La₂Pd₃Au₄ [Fmmm], -3% biaxial strain in (100), no Poisson relaxation by DFT-PBEsol => average DOS within approximately ±0.2 eV of the Fermi level 0.380 states/eV per atom, strain energy E_s 37.63 meV/atom, average in-plane stress (tensile positive) -11.29 GPa
TaRu₂Al₆ [Fmmm] by DFT-PBEsol => average DOS within approximately ±0.2 eV of the Fermi level 0.839 states/eV per atom
MnI₃ [P6₃/mcm], up-down-up-down spin configuration by DFT (LDA) => highest spin magnetic moment among all atomic sites 3.618 Bohr magnetons, energy difference ΔE with respect to the FM-initialised solution 9.413 meV per Mn atom
InAlSe3 [Cmc21], -1.5% biaxial strain in the (010) plane by rev-vdW-DF2 => volume 25.5 Å³ per atom
Fe2Pd3Ni3 [Pmmm], -1% biaxial strain in the (001) plane by DFT-HSE06 => net magnetic moment μ 1.32 μB per atom
PbSiN₂ [I4̄2d] by DFT-HSE06 (remark: doubtful: two programs disagree under PBEsol) => ΔH_f -0.33 eV per atom
WAu₃ [Pmmn], uniaxial strain ∥ [010]: +1.5% by DFT-HSE06 => volume 16.8 Å³ per atom
GeSnSTe [P4/mmm], at 2 gigapascals by DFT-r2SCAN => unit-cell parameter a 4.198 Å, c-axis lattice parameter 5.779 Å, mass density 5.723 g/cm³, ⟨d_NN⟩ 2.889 Å
InAg₂SnBi [C2/m] by DFT-PBEsol => bulk modulus B_0 62 GPa
C₆H₁₀Cl₄N₄Pt [P1̄], at 1.5 gigapascals by PET-OMat-S+D3(BJ) (machine-learned potential) => volume 11.3 Å³ per atom [measured: C6H10Cl4N4Pt (P-1) at ambient pressure: volume 12.15 Å³/atom (293 K, diffraction)]
BaSrHfS₄ [Cmmm], -0.5% isotropic strain within the (001) plane by DFT-PBEsol => calculated direct gap E_g,dir 0.524 eV
Ba2IrPtO6 [Fm-3m] by DFT-PBEsol => volume 13.3 Å³ per atom